First-principles data

optB88-vdW gives PtAs₂ (space group #12) (remark: doubtful: it includes the strain energy of another functional's geometry) a formation energy from the elements of -0.04 eV/atom. When PtAs2 (Pa-3) is measured, the formation enthalpy is -176 kJ/mol (give or take 0.051, at 298 K, from decomposition pressures by torsion effusion).

r2SCAN+rVV10 predicts that NbOI₂ (space group #5) has a formation energy from the elements of -1.67 eV/atom.

RPBE predicts that GeSi₅ (space group #6) (remark: doubtful: it includes the strain energy of another functional's geometry) has a formation energy from the elements of 0.03 eV/atom.

PBE+D3 predicts that SnSi₂C₃ (space group #36) (remark: doubtful: it includes the strain energy of another functional's geometry) has a formation energy from the elements of 0.08 eV/atom.

DFT-PBE predicts that CrTaC₂ (space group #174) has a formation energy from the elements of 0.11 eV/atom.

DFT-PBEsol gives Sc₂InGaAl₂N₆ (space group #5) (remark: doubtful: it includes the strain energy of another functional's geometry) a formation energy from the elements of -1.03 eV/atom.

PBE+D3(BJ) predicts that Hf₂ZrSe₃Te₃ (space group #8) has a formation energy from the elements of -1.08 eV/atom.

DFT-r2SCAN predicts that cubic NiP2 (space group Pa-3) (remark: doubtful: it includes the strain energy of another functional's geometry) has a formation energy from the elements of -0.42 eV/atom. Experiment gives NiP2 (C2/c) a formation enthalpy of -129.3 kJ/mol (298 K, relative to white phosphorus).